Computed values

| Compound | Symmetry | System | Method | Remark | Result | lab value |
|---|---|---|---|---|---|---|
| cubic LiZrIrSn | F$\bar{4}$3m | - | vdW-DF-cx | - | electron band mass 0.52 m₀ | - |
| hexagonal Fe$_3$PbGe$_2$ | P$\bar{6}$m2 | in the unit cell of Fe$_3$Sn$_2$Pb | DFT-PBEsol | - | net magnetic moment μ 1.1 μ_B/atom | - |
| As₂OSeS | P1, #1 | ε_biax = -0.8% in the (010) plane | DFT (r2SCAN) | - | theoretical E$_{gap}$ 1.0 eV | - |
| orthorhombic ZrRhPtAu | Pmmm | - | PET-MAD-S 1.6 (machine-learned potential) | - | incompressibility 184 GPa | - |
| rhombohedral Al$_2$NP | R3m | (0001) plane strained biaxially by -4.5% | hybrid DFT (HSE06) | - | energy difference ΔE with respect to the unstrained lattice 51.72 meV atom⁻¹; half-trace of the in-plane stress tensor (compression negative) -14.09 GPa | - |
| orthorhombic Ca$_2$NiRh | Immm | - | HISS | - | density of states N(E) averaged over approximately E$_F$ ± 0.4 eV 0.282 states/eV per atom | - |
| orthorhombic WTi$_2$Si$_6$ | C222 | in the unit cell of WMo$_2$Si$_6$ | DFT (LDA) | - | theoretical E$_{gap}$ 0.0 eV | - |
| monoclinic SnPbHgO$_2$Cl$_2$ | Cm | - | DFT (LDA) | - | incompressibility 52 GPa | - |
| rhombohedral Ti$_2$AlN | R3m | - | hybrid DFT (HSE06) | - | theoretical E$_{gap}$ 0.0 eV | Ti2AlN (MAX phase, P63/mmc): band gap = 0 eV (a metal, no gap) |
| monoclinic ordered ZrPtSTe$_{2.5}$Se$_{0.5}$ | Cm | - | DFT-PBEsol | - | unit cell dimension a 12.23 Å; cell parameter along the b axis 7.490 Å; lattice constant c 8.769 Å; density 7.766 g/cm^3; mean nearest-neighbour distance 2.582 Å; angle between the a and c axes of the conventional cell 133.9 deg | - |
| tetragonal Cd$_3$IrAu$_2$ | P4/mmm | - | PET-OMAD-S (machine-learned potential) | - | ΔH$_f$ 0.0 eV/atom | - |
| monoclinic AlGaTe$_3$ | P2$_1$/m | - | rVV10 | without LO-TO splitting | top zone-centre optical mode 272 cm-1 | - |
| alpha-KrF$_2$ | - | - | rVV10 | - | lowest ω$_{opt}$(Γ) (< 0 if imaginary) 136.5 cm-1 | - |
| monoclinic LiSbS | P2$_1$/m | - | vdW-DF3-opt2 | - | mean atomic volume 23 A^3/atom | - |
| tetragonal DyVO$_4$ | I4$_1$/amd | - | SOGGA | - | mean atomic volume 13 A^3/atom | volume = 13.34 Å³/atom (diffraction) |
| orthorhombic CaB$_2$Se$_4$ | Cccm | in the unit cell of CaB$_2$S$_4$ | r2SCAN+rVV10 | - | theoretical minimum direct band gap 1.337 eV | - |
| KSc2NbO6 | R3 | on the lattice of KLu2NbO6 | DFT-PBEsol | - | static k value 26 | - |
| tetragonal Ba$_2$LaO$_3$F | P4/nmm | - | DFT (r2SCAN) | - | mean atomic volume 21 A^3/atom | - |
| rhombohedral SrCaPt$_3$Zn | R3m | - | WC | - | mean atomic volume 19 A^3/atom | - |
| hexagonal ZnWN$_2$ | P6$_3$/mmc | - | SCAN | - | electron band mass 0.45 m₀ | - |
| monoclinic BaSr$_2$NiS$_4$ | C2/c | - | DFT-PBEsol | not the ground state | density 4.160 g/cm^3; mean nearest-neighbour distance 2.587 Å; unit cell dimension a 13.26 Å; cell parameter along the b axis 8.772 Å; lattice constant c 7.725 Å; angle between the a and c axes of the conventional cell 117.4 deg | - |
| cubic CsKSe | F$\bar{4}$3m | - | DFT-PBEsol | - | incompressibility 15 GPa | - |
| CsPbBr3 | Cmcm | +3.6% biaxial strain in the (010) plane, other dimensions held | DFT-PBEsol | without LO-TO splitting | top zone-centre optical mode 125 cm-1 | - |
| cubic ordered Mg$_{0.25}$Cd$_{0.75}$Se | P$\bar{4}$3m | in the unit cell of MgCd$_3$S$_4$ | DFT-PBEsol | - | theoretical E$_{gap}$ 1.3 eV | - |
| TiSi2C3 | P3m1 | - | DFT (LDA) | - | theoretical E$_{gap}$ 1.2 eV | - |
| rhombohedral ordered Sc$_{0.5}$Al$_{0.5}$N | R$\bar{3}$m | uniaxial strain ∥ [11$\bar{2}$0]: -2.4% | DFT (r2SCAN) | - | lowest ω$_{opt}$(Γ) (< 0 if imaginary) 212.7 cm-1; average lattice thermal conductivity at room temperature 29.33 W/(m K); lattice contribution to the thermal conductivity normal to the c axis at room temperature 29.42 W/(m K); κ$_L$ along the c axis at room temperature 29.16 W/(m K); average lattice thermal conductivity of the isotopically pure crystal at room temperature 29.34 W/(m K) | - |
| tetragonal ordered Sr$_{0.5}$Ba$_{0.5}$TiN$_2$ | P4mm | - | HLE17 | doubtful | hole effective mass (harmonic mean over directions) 1.017 m₀ | - |
| RbCdSbBr₃Cl₃ | #1 | - | r2SCAN0+SOC | - | theoretical minimum direct band gap 4.550 eV | - |
| tetragonal In$_2$GaAl$_3$P$_6$ | P$\bar{4}$m2 | - | DFT-PBEsol | without LO-TO splitting | top zone-centre optical mode 446 cm-1 | - |
| Mn3Ge | I4/mmm | -1% biaxial strain in the (100) plane | DFT-PBEsol | not the ground state | net magnetic moment μ 1.2 μ_B/atom | unstrained Mn3Ge (D0_22, I4/mmm): saturation moment per atom = 0.23 μB (298 K, composition Mn3.4Ge) |
| PtO | P42/mmc | - | AM05 | - | density of states N(E) averaged over approximately E$_F$ ± 0.4 eV 0.315 states/eV per atom | - |
| monoclinic LiScBr$_4$ | P2/m | - | DFT (r2SCAN) | doubtful: it includes the strain energy of another functional's geometry | ΔH$_f$ -2.0 eV/atom | - |